Simulation summary

the (001) I-copper(I) tetrathiomolybdate surface (I4̄2m, No. 121) was studied in r²SCAN+rVV10, where its E_vac − E_VBM equals 5.94 eV. Within DFT (r2SCAN), the (010) GaMo₄Ta surface (Cmmm, No. 65) is found to have an E_surf of 2.48 J/m2. SnGe₈As (R3̄m, No. 166) was studied in r²SCAN+rVV10, where its average surface energy γ_avg of the Wulff particle equals 0.53 J/m2, its surface area fraction of the dominant form on the equilibrium crystal shape equals 67 %, its equilibrium morphology flatness equals 3.86 and its elongation of the Wulff polyhedron equals 1. WC-type tantalum arsenide was studied in DFT (r2SCAN), where its calculated bandgap energy equals 0.00 eV. CoTa (Pm3̄m, No. 221) was studied in DFT (r2SCAN), where its average volume per atom equals 14.5 Å³ per atom. VCuO₄ (C2/c, No. 15) (element: O) was studied in r²SCAN+U, where its surface V_O formation energy equals 0.80 eV. Sr₄GeTe₂ (Pbam, No. 55) was studied in r²SCAN+rVV10, where its bulk modulus K equals 29 GPa. Within DFT (r2SCAN), Pt₃W (Pmmn, No. 59) is found to have a bulk modulus K of 307 GPa. the (010) Ga₉Ge₂BiAs₆ surface (Imm2, No. 44) was studied in DFT (r2SCAN), where its r2SCAN E_ads(H₂O, molecular) equals -0.77 eV. Within hybrid DFT (HSE06), PtZn₆O₈ (Fm3̄m, No. 225) is found to have a calculated direct band gap of 2.59 eV, a calculated Eg (with SOC) of 2.42 eV, a volumetric mass density of 7.53 g/cm3 and a formation energy with respect to competing phases of 102 meV/atom. Ho2ScHfRe6Os2 (P3m1) was studied in DFT (r2SCAN), where its volumetric mass density equals 16.19 g/cm3, its formation energy with respect to competing phases equals 33 meV/atom and its DOS at EF equals 0.82 per eV per atom. Within r²SCAN+rVV10, AlGe₂AsO₈ (Cmmm, No. 65) is found to have an average volume per atom of 9.1 Å³ per atom. CdMg₂As₂ (P6₃mc, No. 186) was studied in DFT (r2SCAN), where its net spin moment equals 0.00 μ_B/atom. Within DFT (r2SCAN), the (110) AlCu₁₂ surface (Im3̄, No. 204) is found to have an E_surf of 1.66 J/m2. the (100) antiperovskite ZnNi₃C surface was studied in DFT (r2SCAN) (remark: on the NiZn side of (100), with the saddle 0.45 eV below the gas), where its r²SCAN barrier height Eb for dissociative chemisorption of gaseous H₂ equals 0 eV. Within r²SCAN+U, FeYBa₂O₅ (P2₁/c, No. 14) is found to have a bulk modulus K of 79 GPa. Within DFT (r2SCAN), NpSrO₄ (Cmmm, No. 65) is found to have a net spin moment of 0.00 μ_B/atom. La₃NaGeS₃ (I4₁32, No. 214) was studied in r²SCAN+rVV10, where its calculated bandgap energy equals 0.00 eV. TiRhLaPbO₆ (R3, No. 146) was studied in DFT (r2SCAN), where its net spin moment equals 0.00 μ_B/atom. Within DFT (r2SCAN), the (001) Co₅Ge surface (C2/m, No. 12) (slab: large) is found to have an Ead of F using r²SCAN of -0.08 eV. Pt₂SmGe (Pnma, No. 62) was studied in DFT (LDA) (remark: 4f levels left out), where its calculated bandgap energy equals 0.00 eV. Within r²SCAN+rVV10, Ta₃InCdHgTl₂O₁₄ (C2/m, No. 12) is found to have an average volume per atom of 12.9 Å³ per atom. Within DFT (r2SCAN), AlCo₄Si₃ (Im3̄m, No. 229) is found to have a largest local moment of 0.89 μB, a magnetisation μ0M of 0.43 T, a Fermi-level spin polarization magnitude of 63 % and a ferromagnetic stabilization energy relative to the lowest competing magnetic order of 99 meV per magnetic atom. CeLaN₂ (R3̄m, No. 166) was studied in DFT (r2SCAN) (remark: the magnetic order is undecided), where its largest local moment equals 0.47 μB, its magnetisation μ0M equals 0.00 T, its Fermi-level spin polarization magnitude equals 0.00 % and its ferromagnetic stabilization energy relative to the lowest competing magnetic order equals -2 meV per magnetic atom. M'-fergusonite holmium tantalate was studied in hybrid DFT (HSE06) (remark: 4f levels left out), where its calculated bandgap energy equals 5.70 eV. Mo₇Nb₂C₆O₂N₂ (P6₃/mmc, No. 194) was studied in DFT (r2SCAN), where its ΔEf equals -0.70 eV per atom. ordered Sr₀.₅Ca₀.₅Er₃Ir₇Si₇ (Pmm2, No. 25) was studied in DFT (r2SCAN), where its average volume per atom equals 16.9 Å³ per atom. Within DFT (r2SCAN), Os₃Y₄Ca₅O₁₈ (Pc, No. 7) is found to have a volumetric mass density of 6.11 g/cm3 and an E_coh of 6.20 eV per atom. Within r²SCAN+U, CrNi₁₆Si₇O₃₂ (P4̄3m, No. 215) (remark: the magnetic order is undecided) is found to have a net spin moment of 0.25 μ_B/atom. Within hybrid DFT (HSE06), Ni₂TiMgSb₂ (I4̄2d, No. 122) is found to have a calculated direct band gap of 0.53 eV, a volumetric mass density of 6.87 g/cm3 and a formation energy with respect to competing phases of -90 meV/atom. In experiments on Ni2TiMgSb2 (alloy, F-43m), the band gap is 0.22 eV (thermal activation of electrical conductivity). Within r²SCAN+D4, the (101̄) antimony selenobromide surface (P2₁/m, No. 11) is found to have an E_surf of 0.20 J/m2. MgNaSCl (Pnma, No. 62) was studied in SCAN, where its ΔEf equals -1.79 eV per atom.